When altaite (PbTe) is calculated with DFT (PBE), the volume is 36 Å³/atom. In experiments on it, the volume is 29.18 Å³/atom (diffraction). When CaCu5-type YCu5 is calculated with PET-OMAD-S (machine-learned potential), the volume is 14 Å³/atom. In experiments on it, the volume is 14.81 Å³/atom (diffraction). When cristobalite-type BPO4 (I-4) (+3% biaxial strain in the (100) plane) is calculated with DFT (PBEsol), the volume is 11 Å³/atom. Experiment gives unstrained BPO4 (I-4) a volume of 10.38 Å³/atom (diffraction). When CsCl-type CsI is calculated with DFT (r2SCAN), the volume is 49 Å³/atom. Measurements on it find a volume of 47.62 Å³/atom (diffraction). When B2 RbBr is calculated with PET-OMAD-S (machine-learned potential), the volume is 34 Å³/atom. Experiment gives RbBr (Fm-3m) a volume of 40.65 Å³/atom (diffraction). When tetragonal AlB3N4 (P-4m2) is calculated with PBE+D3(BJ), the volume is 7 Å³/atom. We ran DFT (PBEsol) on Al ((001) plane strained biaxially by -0.75%) (remark: doubtful: the k-mesh, or the interpolation on it, may be too coarse) and found that its volume is 16 Å³/atom. When unstrained Al (Fm-3m) is measured, the volume is 16.60 Å³/atom (diffraction). We ran PET-OMAD-S (machine-learned potential) on cubic Al4SbAs3 (P-43m) and found that its volume is 24 Å³/atom. We ran vdW-DF-C09 on cubic NaPF6 (Fm-3m) and found that its volume is 14 Å³/atom. In experiments on it, the volume is 13.79 Å³/atom (diffraction). When SiSn (R-3m) is calculated with DFT (PBE), the volume is 28 Å³/atom. We ran DFT (PBE) on Mo (Im-3m) and found that its volume is 16 Å³/atom. As measured, it has a volume of 15.57 Å³/atom (diffraction). We ran PBE+D3(BJ) on brucite MgH2O2 (P-3m1) (at 3 GPa) and found that its volume is 8 Å³/atom. In the lab, MgH2O2 (P-3m1) at ambient pressure shows a volume of 8.15 Å³/atom (diffraction). When Al2PAs (I-42d) is calculated with GFN1-xTB (tight binding), the volume is 21 Å³/atom. We ran DFT (PBEsol) on tetragonal MgZn2O3 (magnesium zinc oxide) (I-4m2) ((100) plane strained biaxially by +2%) and found that its volume is 12 Å³/atom. When orthorhombic W2NiB2 (tungsten nickel boride) (Immm) is calculated with DFT (r2SCAN), the volume is 10 Å³/atom. We ran DFT (r2SCAN) on rocksalt SrSe ((001) plane strained biaxially by -1.5%) and found that its volume is 30 Å³/atom. Measurements on unstrained SrSe (Fm-3m) find a volume of 30.23 Å³/atom (diffraction). When trigonal HfZrCN (P3m1) is calculated with DFT (PBEsol), the volume is 12 Å³/atom. When tetragonal Cu3AsS4 (I-42m) is calculated with PET-MAD-S 1.6 (machine-learned potential), the volume is 18 Å³/atom. As measured, Cu3AsS4 (Pmn21) has a volume of 18.27 Å³/atom (diffraction). When rocksalt YAs (Fm-3m) ((001) plane strained biaxially by -3%) is calculated with PET-OMat-S (machine-learned potential), the volume is 23 Å³/atom. In experiments on unstrained YAs (Fm-3m), the volume is 24.21 Å³/atom (diffraction). When fcc Ru is calculated with DFT (r2SCAN), the volume is 14 Å³/atom. When Ru (P63/mmc) is measured, the volume is 13.57 Å³/atom (diffraction). We ran DFT (LDA) on AlN (aluminum nitride) ((0001) plane strained biaxially by -1%) and found that its volume is 10 Å³/atom. When unstrained AlN (P63mc) is measured, the volume is 10.43 Å³/atom (diffraction). We ran DFT (LDA) on cubic BaPt2 intermetallic (Fd-3m) and found that its volume is 20 Å³/atom. When rhombohedral NaYSe2 (sodium yttrium selenide) (R-3m) is calculated with DFT (PBEsol), the volume is 25 Å³/atom. We ran DFT (LDA) on anatase TiO2 (under 1.5 GPa) and found that its volume is 11 Å³/atom. When TiO2 (I41/amd) at ambient pressure is measured, the volume is 11.36 Å³/atom (diffraction).